Calculated properties

crystal  space group  case  experiment  method  result
tetragonal rutile SnO₂  -  -1% [001] uniaxial strain  unstrained SnO2 (P42/mnm): volume 11.97 Å³/atom (diffraction)  DFT (LDA)  V/N 12 Å^3/atom
monoclinic ordered In₀.₅Al₀.₅P₀.₇₅Sb₀.₂₅  No. 6  -  -  r2SCAN+rVV10  lowest zone-centre optic mode frequency (negative when imaginary) 22.19 cm-1
rhombohedral ordered CdS₀.₅Se₀.₅  No. 160  +5.4% shear deformation between [112̄0] and [0001]  -  HSE06@PBE  calculated Eg^dir 1.352 eV
monoclinic Pt₄MoW₆Nb  No. 6  +2% (010) biaxial strain  -  DFT-PBEsol  a-axis lattice constant 4.835 angstrom; b-axis length 4.407 angstrom; unit cell dimension c 8.981 angstrom; mass density 17.98 g/cm3; average nearest-neighbour interatomic distance 2.699 angstrom; d_min(Pt–first shell) 2.672 angstrom
tetragonal ordered Hf₀.₅Zr₀.₅O₂  No. 115  -  -  HSE06@PBE  calculated Eg^dir 6.431 eV
orthorhombic InBiO₃  No. 62  +3% (001) biaxial strain  unstrained InBiO3 (Pnma): volume 13.99 Å³/atom (diffraction)  PBE+D3  V/N 15 Å^3/atom
Fe6SnAs  P-6m2  -  -  revPBE  density of states N(E) averaged over approximately EF ± 0.2 eV 0.594 states/eV per atom; spin polarization P close to the Fermi level -11.14 %; maximum site-projected spin moment 2.427 μ_B
hexagonal SnCdNa₂  No. 194  -  -  DFT-r2SCAN  heat of formation -0.3 eV per atom